CuAsSe in P3̄m1 was studied in DFT-PBEsol, where its formation enthalpy equals -0.1 eV/atom.
GaAl₃AsSb₃ in P3m1 was studied in DFT (LDA), where its formation enthalpy equals -0.2 eV/atom.
Within DFT (LDA), Ag₃RhCu₆ in Pm (remark: doubtful: it includes the strain energy of another functional's geometry) is found to have a formation enthalpy of 0.2 eV/atom.
Na₃AsS₄ in I4̄3m was studied in r²SCAN-L, where its formation enthalpy equals -0.9 eV/atom.
Within SevenNet-l3i5+D3(BJ) (machine-learned potential), BaTiF₆ in Cmme is found to have a formation enthalpy of -3.6 eV/atom.
CaSnS₂ in P4/mmm was studied in DFT-r2SCAN, where its formation enthalpy equals -1.4 eV/atom.
Ta₈Si₃Ge in P422 was studied in DFT (LDA), where its formation enthalpy equals -0.5 eV/atom.
Within DFT-HSE06, BaSr₂Zn in I4/mmm is found to have a formation enthalpy of -0.1 eV/atom.
Within DFT-HSE06, WVSe2Te2 in P3m1 (remark: doubtful: it includes the strain energy of another functional's geometry) is found to have a formation enthalpy of -0.5 eV/atom.
HfCuAg in I4mm was studied in DFT-HSE06 (remark: doubtful: it includes the strain energy of another functional's geometry), where its formation enthalpy equals 0.0 eV/atom.
Within OFR2, TiTa₂Nb₃N₆ in P3m1 is found to have a formation enthalpy of -1.5 eV/atom.
GaAl₅N₆ in P31m was studied in DFT (LDA) (remark: doubtful: it includes the strain energy of another functional's geometry), where its formation enthalpy equals -1.5 eV/atom.
Within r²SCAN+rVV10, CrMoIr₈ in P4/m is found to have a formation enthalpy of -0.2 eV/atom.
Within DFT (LDA), CsKH₂ in R3m is found to have a formation enthalpy of -0.3 eV/atom.
ScRh₃ in P6₃/mmc was studied in r²SCAN+rVV10, where its formation enthalpy equals -0.6 eV/atom. Experimentally, ScRh3 (Pm-3m) has a formation enthalpy of -206.8 kJ/mol (powder, direct synthesis calorimetry).
In₂GaAl₃N₆ in P31m was studied in WC (remark: doubtful: it includes the strain energy of another functional's geometry), where its formation enthalpy equals -0.9 eV/atom.
Na4GaI5 in I4/m was studied in DFT-r2SCAN, where its formation enthalpy equals -1.4 eV/atom.
Within DFT-r2SCAN, Sr2SnO2SeS in Cm is found to have a formation enthalpy of -2.1 eV/atom.
Ca₃In₆Bi₂Sb in C2/m was studied in PET-OMat-S (machine-learned potential), where its formation enthalpy equals -0.4 eV/atom.
Within SCAN, BaTiRuAs₂ in I4̄m2 (remark: doubtful: it includes the strain energy of another functional's geometry) is found to have a formation enthalpy of -1.0 eV/atom.
Within SevenNet-l3i5 (machine-learned potential), BaPdInAl₂ in I4mm is found to have a formation enthalpy of -0.5 eV/atom.
BaCuSnSb in Cmcm was studied in DFT-HSE06, where its formation enthalpy equals -0.6 eV/atom.
Within DFT (LDA), Mg2CdZn3Te6 in P3m1 (remark: doubtful: it includes the strain energy of another functional's geometry) is found to have a formation enthalpy of -0.3 eV/atom.
Within r²SCAN+rVV10, zinc-blende GaSb in F-43m (remark: doubtful: it includes the strain energy of another functional's geometry) is found to have a formation enthalpy of -0.2 eV/atom. As measured, GaSb (F-43m) has a formation enthalpy of -41.8 kJ/mol (298 K).